Simulation summary

Li2CdI4 (#111) was studied in PET-OMat-S (machine-learned potential), where its elastic constant C44 equals 7.53 GPa, its isotropic Poisson ratio (VRH) equals 0.299, its polycrystalline longitudinal sound velocity equals 2.086 km s⁻¹, its speed of sound (shear waves, polycrystal) equals 1.117 km s⁻¹ and its Debye temperature derived from elastic moduli equals 110.0 K. 3R-NbSe2 (R3m) was studied in vdW-DF2, where its volume per atom equals 25.1 Å^3/atom. When it is measured, the volume is 21.62 Å³/atom (diffraction). yttrium niobate (#12) was studied in TPSS, where its computed bandgap energy equals 3.53 eV. As measured, YNbO4 (C2/c) has an optical gap of 4.4 eV (luminescence excitation spectrum). CuSiPS (#160) was studied in DFT (PBEsol), where its volume per atom equals 17.4 Å^3/atom. Within LDA (VWN), SrCa3Zn2 (P4/mmm) is found to have a mean density of states in a window of roughly ±0.2 eV centred on E_F of 0.836 states/eV per atom. Sc6NiPd2Zn3 (#65) was studied in MACE-MPA-0 (machine-learned potential), where its compression modulus equals 77 GPa. Na2YbCl4 (#139) was studied in hybrid DFT (HSE06), where its average electron effective mass equals 0.47 m₀. Sc3Al2N5 (C2/m) was studied in PET-MAD-S 1.6 (machine-learned potential) (remark: without LO-TO splitting), where its maximum zone-center phonon frequency (no LO-TO splitting) equals 709 cm^-1. Li2O (Fm-3m) (+1.6% uniaxial strain along [110]) was studied in DFT (r2SCAN), where its computed direct band gap equals 6.247 eV. Within SevenNet-l3i5+D3(BJ) (machine-learned potential), ordered Mg0.75Cd0.25O (#156) is found to have a compression modulus of 112 GPa. InAl3AsSb3 (#156) was studied in DFT-LDA, where its ΔE_f equals -0.17 eV atom⁻¹. Rb2TiCl4Br2 (#139) was studied in DFT (PBEsol), where its Hill shear modulus equals 6.85 GPa, its polycrystalline Young's modulus (Hill) equals 17.47 GPa, its isotropic Poisson ratio (VRH) equals 0.275, its polycrystalline longitudinal sound velocity equals 2.562 km s⁻¹ and its speed of sound (shear waves, polycrystal) equals 1.428 km s⁻¹.